First-principles data

TbPtSn (P-62m, No. 189) was studied in GGA-PBEsol, where its calculated density equals 12.35 g/cc and its total density of states (TDOS) at EF equals 0.30 per eV per atom. Within r2SCAN meta-GGA, KGdZn6V16O48 (P1) (remark: the magnetic order is undecided) is found to have a magnetic moment of 0.1 μ_B/atom. Within RPBE, the CoB(2 1 0) surface (Pnma, No. 62) (remark: on (210), N next to B and Co, H to Co) is found to have a RPBE energy barrier for dissociative chemisorption of NH3(g) of 0.62 eV, a RPBE activation energy for NH3* dissociation of 1.28 eV and an ETS for NH3 dissociation in RPBE of 0.62 eV. Within r2SCAN meta-GGA, the ZnO(1 1 0) surface (Immm, No. 71) (remark: may be polar) is found to have a surface energy σ of 0.8 J/m2. The (103) surface of Be8PbGe7P16 (P-4) was studied in r2SCAN meta-GGA (remark: may be polar), where its surface energy σ equals 1.1 J/m2. Within r2SCAN meta-GGA, Re4MnIr5 (Pmma, No. 51) is found to have a magnetic moment of 0.0 μ_B/atom. CaGeO3 (I41/a) was studied in HSE06 hybrid DFT, where its computed direct band gap equals 4.65 eV. ordered Hf0.75Ti0.25N (R-3m, No. 166) was studied in r2SCAN meta-GGA, where its mean atomic volume equals 11 Å^3/atom. Within HSE06 hybrid DFT, stibiotantalite (TaSbO4) is found to have a computed direct band gap of 4.21 eV and a computed band gap in the presence of spin-orbit coupling of 4.16 eV. As measured, it has a band gap of 3.7 eV (powder, diffuse reflectance). B4As3S4 (P-3, No. 147) was studied in r2SCAN+rVV10, where its mean atomic volume equals 18 Å^3/atom. Fe6Co5Si (Imm2) was studied in r2SCAN meta-GGA, where its calculated density equals 8.09 g/cc, its decomposition energy ΔEd (compound minus competing phases) equals 17 meV atom⁻¹, its cohesive energy per atom equals 4.94 eV/atom and its total density of states (TDOS) at EF equals 0.20 per eV per atom. Within r2SCAN meta-GGA, CaIrSi (P4/nmm, No. 129) is found to have a bulk modulus of 81 GPa. Ga2Si2O7 (P21/c) was studied in r2SCAN meta-GGA, where its formation energy per atom equals -2.6 eV/atom. antiperovskite Sr3SnO (Pm-3m) was studied in r2SCAN+rVV10, where its modulus of elasticity in shear equals 42 GPa and its elastic modulus equals 98 GPa. A neutral W vacancy in W2NiPt3 (Pmmm) (W-rich) was studied in r2SCAN meta-GGA, where its ΔEf equals 1.7 eV. Within r2SCAN meta-GGA, the Zr2TiSi(1 1 0) surface (P4_2/n, No. 86) is found to have a WF of 3.3 eV. Within HSE06 hybrid DFT, HfAsN (Cmcm, No. 63) is found to have a computed band-gap energy of 0.0 eV. MgZr2N (R-3m) was studied in r2SCAN meta-GGA, where its modulus of elasticity in shear equals 42 GPa and its elastic modulus equals 109 GPa. K2Ba9Sn3O4 (Cmmm, No. 65) was studied in r2SCAN+rVV10, where its formation energy per atom equals -1.6 eV/atom. Within r2SCAN meta-GGA, GaTiTe (P4/nmm, No. 129) is found to have a mean atomic volume of 20 Å^3/atom. CaMgTe2 (I-42d, No. 122) was studied in HSE06+D3, where its computed band-gap energy equals 2.4 eV. Within r2SCAN meta-GGA, a neutral vacancy on the N sublattice (V(N)) in Sc3TiN4 (Cmmm, No. 65) is found to have a change in net spin moment caused by a single vacancy of 0.00 μB. Within r2SCAN meta-GGA, Ag2MgGeS4 (I-42m, No. 121) is found to have a modulus of elasticity in shear of 17 GPa and an elastic modulus of 47 GPa. Pb2SF2 (I4/mmm, No. 139) was studied in HSE06 hybrid DFT, where its computed direct band gap equals 1.66 eV. The (11-20) surface of Sr3Ca3RhPd2 (P-6) was studied in r2SCAN meta-GGA, where its surface energy σ equals 0.6 J/m2. CuScSi2O6 (C2/c, No. 15) was studied in HSE06 hybrid DFT, where its computed direct band gap equals 3.72 eV, its calculated density equals 3.81 g/cc and its decomposition energy ΔEd (compound minus competing phases) equals 67 meV atom⁻¹. GdBi3O6 (P-4) was studied in HSE06 hybrid DFT, where its computed band-gap energy equals 3.5 eV. Within r2SCAN+rVV10, CuHg2Te2I (Cmc2_1, No. 36) is found to have a modulus of elasticity in shear of 11 GPa and an elastic modulus of 30 GPa. Within r2SCAN meta-GGA, Li3GaGeSe5 (Pna2_1, No. 33) is found to have a formation energy per atom of -1.0 eV/atom. Within r2SCAN meta-GGA, LiPrSiO4 (I-4, No. 82) is found to have a mean atomic volume of 12 Å^3/atom. InMo3O6 (P1, No. 1) was studied in r2SCAN meta-GGA, where its magnetic moment equals 0.0 μ_B/atom. Within r2SCAN+rVV10, ordered GaSb0.25P0.75 (Pmn2_1, No. 31) is found to have a calculated density of 4.68 g/cc, a decomposition energy ΔEd (compound minus competing phases) of 42 meV atom⁻¹ and a cohesive energy per atom of 3.59 eV/atom.